First-principles data

Task: estimate the GGA-PBE result for GaFe6LuGe5 (#187).
Answer: maximum local spin moment 1.670 Bohr magnetons

Q: What does GGA-PBE give for Ni3PdFe3Mn (#99)?
A: The maximum local spin moment is 3.476 Bohr magnetons.

Q: What does PBE+U give for WGdBC (#62)?
A: The maximum local spin moment is 6.890 Bohr magnetons.

Task: estimate the GGA-PBEsol result for Mn2Sr2O5 (#55) (remark: not the ground state).
Answer: maximum local spin moment 3.438 Bohr magnetons
In experiments on Mn2Sr2O5 (Pbam), the ordered moment is 3.44 μB (for Mn, at 20 K, by neutron diffraction, on a powder).

Q: What does GGA-PBEsol give for Ni3ZnO4 (#166) (-2% (0001) biaxial strain)?
A: The maximum local spin moment is 1.262 Bohr magnetons, the total energy per atom referenced to zero strain is 6.164 meV atom⁻¹ and the mean in-plane normal stress in the tension-positive convention is -5.318 GPa.

Q: What does r²SCAN give for CoCrSbO6 (P42nm)?
A: The maximum local spin moment is 3.030 Bohr magnetons.

Q: What does PBE+U give for VTiO4 (#11) (-4.5% (100) biaxial strain)?
A: The maximum local spin moment is 1.005 Bohr magnetons.

Q: What does PBE+U give for Mn2Na14O9 (#147)?
A: The maximum local spin moment is 4.510 Bohr magnetons.

Task: estimate the GGA-PBE result for La4Rh6Ni6Si (Im-3m).
Answer: maximum local spin moment 0.300 Bohr magnetons

Task: estimate the mBJ result for MnCdTe2 (#156) (remark: not the ground state).
Answer: maximum local spin moment 4.408 Bohr magnetons

Task: estimate the revTPSS result for ferric oxychloride (FeOCl) (#13).
Answer: maximum local spin moment 3.733 Bohr magnetons

Task: estimate the WC result for LaBi2FeO6 (R3).
Answer: maximum local spin moment 3.738 Bohr magnetons

Q: What does HSE give for lithium chromium oxide (LiCrO2) (#12)?
A: The maximum local spin moment is 2.818 Bohr magnetons.
As measured, LiCrO2 (R-3m) has an ordered moment of 2.68 μB (for Cr, neutron diffraction).

Task: estimate the LDA result for CrN (I4/mmm).
Answer: maximum local spin moment 1.764 Bohr magnetons
As measured, CrN (orthorhombic, Pnma) has an ordered moment of 2.4 μB (for Cr).

Task: estimate the r²SCAN result for VMnO4 (#74).
Answer: maximum local spin moment 3.650 Bohr magnetons

Task: estimate the WC result for Na2CoGeO4 (Pmn21) (spins alternating (001) planes).
Answer: maximum local spin moment 2.314 Bohr magnetons
When Na2CoGeO4 (phase not stated) is measured, the ordered moment is 3 μB (for Co, 1.2 K).